| Compound | Space group | Case | Functional | Remark | Result | expt. |
|---|---|---|---|---|---|---|
| GaAlO3 | R-3 | Co substituting for Ga, 1 in 8 | r2SCAN | - | net spin magnetic moment per cell 4 μB; largest atomic spin magnetic moment 2.929 μB | - |
| zinc metaphosphate | C2/c | (001) facet, 9.5 Å thick film | PBE0@PBE | - | calculated minimum direct band gap 5.178 eV | - |
| HfSn<sub>2</sub>Te<sub>5</sub>Se | - | 2D sheet | PBEsol | - | DOS near E<sub>F</sub> (about ±0.4 eV) 0.345 states/eV per atom; mixing energy relative to isostructural HfSn<sub>2</sub>Se<sub>6</sub> and HfSn<sub>2</sub>Te<sub>6</sub> sheets -20.93 meV/atom | - |
| W<sub>3</sub>MoS<sub>4</sub>Se<sub>4</sub> | P-6m2 | Cl<sub>Se</sub> (next to 3 Mo), 1 out of 12 | PBE+D3(BJ) | - | substitutional energy 0.69 eV | - |
| CdZnSSe | Pmc2<sub>1</sub> | (010) facet, 14.1 Å thick film | HSE06@PBE | - | calculated E<sub>g</sub> 2.27 eV | Cd0.5Zn0.5S0.5Se0.5 (wurtzite, P63mc): band gap 2.43 eV (film, 300 K, optical transmission) |
| ordered Ge<sub>1.5</sub>Si<sub>1.5</sub>N<sub>4</sub> | C2 | Va<sub>Ge</sub>[0] (site 1 of 2), cell size N<sub>atoms</sub> = 28 | PBE | - | avg. 1NN radial relaxation around the defect (+ outward, − inward) 0.081 Å; largest displacement of a host atom 0.164 Å | - |
| indium(III) phosphide | - | - | LDA | - | electron effective mass 0.04 mₑ | electron mass 0.077 m_e (at Γ) |
| 2H-elemental silver | - | (0001) facet, 9.7 Å thick film | PBE | - | surface energy γ 0.72 J m-2 | Ag (Fm-3m): mean surface energy 1.13 J/m² (solid-vapor) |
| PtNiSi<sub>2</sub> | Pmc2<sub>1</sub> | (010) facet, 5.8 Å thick film | PBEsol | - | mean nearest-neighbor separation 2.301 Å; film thickness t from the outermost nuclear positions 4.500 Å; minimum interatomic distance 2.276 Å | - |
| β-iron monoboride | Pnma | (001) facet, 4.0 Å thick film | PBE | - | vacuum work function 4.74 eV | FeB (Pnma): work function 3.6 eV |
| NaAgGeS<sub>3</sub> | P2<sub>1</sub> | - | PBEsol | doubtful: it includes the strain energy of another functional's geometry | energy of mixing ΔE<sub>mix</sub> (reference states: Ag<sub>2</sub>GeS<sub>3</sub> and Na<sub>2</sub>GeS<sub>3</sub>, both in space group Cmc21) 6.728 meV/atom | - |
| rhombohedral Sb2SSeTe | R3m | sheet, 2 layers | PET-OMAD-S+D3(BJ) (machine-learned potential) | - | cleaving energy 0.71 J m-2 | - |
| HfSnS<sub>4</sub> | C2/m | 2D sheet, 2-layer | LDA | - | ionization potential (IP) 6.68 eV | - |
| PtNiAl<sub>2</sub> | P2<sub>1</sub> | (100) facet, 9.5 Å thick film | MACE-MPA-0 (machine-learned potential) | - | surface energy γ 1.44 J m-2 | - |
| TaP<sub>4</sub> | P4/mmm | - | AM05 | - | DOS near E<sub>F</sub> (about ±0.2 eV) 0.389 states/eV per atom | - |
| TiCoSi | Pnma | (001) facet, 3.4 Å thick film | r2SCAN | - | DOS near E<sub>F</sub> (about ±0.2 eV) 1.044 states/eV per atom | - |
| Sc<sub>2</sub>AlN<sub>3</sub> | C2/m | - | PBEsol | - | bulk modulus B<sub>0</sub> 222 GPa | - |
| CoRhAl2 | P4/mmm | (110) surface, 6.2 Å film | r2SCAN+rVV10 | doubtful | vacuum work function 4.92 eV | - |
| Fe<sub>3</sub>CuCo<sub>4</sub>Mn<sub>4</sub>Ni<sub>4</sub> | I4mm | - | PBE | - | net magnetization 1.95 μB per atom | - |
| KLaHf<sub>2</sub>O<sub>6</sub> | I-42m | La<sub>Hf</sub>[0], cell size N<sub>atoms</sub> = 40 | PBEsol | - | avg. 1NN radial relaxation around the defect (+ outward, − inward) 0.176 Å; largest displacement of a host atom 0.260 Å | - |
| BaSr2Ti3O9 | P-3m1 | neutral Ti vacancy (site 1 of 2), 30-atom cell | LDA | - | net spin magnetic moment per cell 3.914 μB; largest atomic spin magnetic moment 0.363 μB | - |
| PbMgSe<sub>2</sub> | R-3m | - | PET-OMat-S (machine-learned potential) | - | cell volume per atom 25.4 A^3/atom | - |
| wurtzite lithium bromide | - | Va<sub>Li</sub>[0], cell size N<sub>atoms</sub> = 36 | PBEsol | - | net spin magnetic moment per cell 1 μB; largest atomic spin magnetic moment 0.126 μB | - |
| B3 zinc(II) oxide | - | N<sub>O</sub>, 6.25% N doping | r2SCAN | - | unit-cell parameter a 4.561 Å; average distance from the impurity site to the 4 nearest atoms 1.936 Å; relative change in volume per atom -0.159 % | - |
| CuAg<sub>3</sub>O<sub>2</sub> | R-3m | - | r2SCAN | - | electron effective mass 1.45 mₑ | - |
| LaYSc<sub>2</sub>O<sub>6</sub> | I-42m | - | PBEsol | - | formation energy from the elements -3.54 eV/atom | - |
| TiNbCN | P-1 | Va<sub>Ti</sub>[0], vs. pure elements, 32 atoms/cell | PET-OMAD-S (machine-learned potential) | - | defect formation energy 5.11 eV | - |
| Zn<sub>2</sub>Sn<sub>2</sub>AsP<sub>3</sub> | C2 | - | optB86b-vdW | doubtful: it includes the strain energy of another functional's geometry | formation energy from the elements -0.18 eV/atom | - |
| aluminium tantalate | P2/c | Mo<sub>Ta</sub>, 1 out of 4 | PBE0@PBE | doubtful | calculated maximum bandgap in the neighbourhood of the Fermi energy 2.558 eV | - |
| Sn<sub>3</sub>PbO<sub>4</sub> | - | Va<sub>Sn</sub>[0] (site 2 of 2) in a sheet, cell size N<sub>atoms</sub> = 32 | PBEsol | doubtful | ionization potential (IP) 5.29 eV | - |
| SnSSe | P3m1 | P<sub>Se</sub> (site 2 of 3), 1 out of 12 | LAK | doubtful: the moment doesn't fit the electron count, so bands are partly filled on this k-mesh | net spin magnetic moment per cell 0.778 μB; largest atomic spin magnetic moment 0.155 μB | - |
| ordered In<sub>0.5</sub>Ga<sub>0.5</sub>N | P-4m2 | Ga<sub>In</sub>[0], vs. pure elements, 32 atoms/cell | LAK | doubtful: it includes the strain energy of another functional's geometry | defect formation energy -1.01 eV | - |